Simulation summary

With PET-OMat-S (machine-learned potential), we obtain for Co5Ni4 (space group I4/mmm, no. 139) a volume of 11 Å³/atom. Calculations on AgIn6Sn (space group P4/mmm, no. 123) with r²SCAN yield a volume of 25 Å³/atom. Calculations on Cd2Cl12Co2KRb (space group C2, no. 5) with PBEsol yield a volume of 27 Å³/atom. With MEAM (force field), we obtain for Cu6Ni (space group C2/m, no. 12) (+1.5% [010] uniaxial strain) a volume of 12 Å³/atom. With HSE06+D3, we obtain for Al2GaInS2Se2 (space group P1, no. 1) a volume of 26 Å³/atom. Calculations on Ir3PdSc4 (space group Cmmm, no. 65) with r²SCAN yield a volume of 17 Å³/atom. With PBEsol, we obtain for CdCu4Y (space group F-43m, no. 216) a volume of 15 Å³/atom. Calculations on C2La3Sn (space group I4/mmm, no. 139) with MACE-MPA-0 (machine-learned potential) yield a volume of 23 Å³/atom. With r²SCAN, we obtain for HfAu2 (space group I4/mmm) (at 6 GPa) a volume of 18 Å³/atom. Calculations on Al4Ba2CuIr (space group Amm2, no. 38) with r²SCAN yield a volume of 24 Å³/atom. Calculations on C6H6IP (space group P21/m, no. 11) (under 1 GPa) with r2SCAN+D3(BJ) yield a volume of 12 Å³/atom. Calculations on BaBr2O6 (space group C2/c, no. 15) with PBE0 yield a volume of 19 Å³/atom. Measurements on it find a volume of 17.99 Å³/atom (diffraction).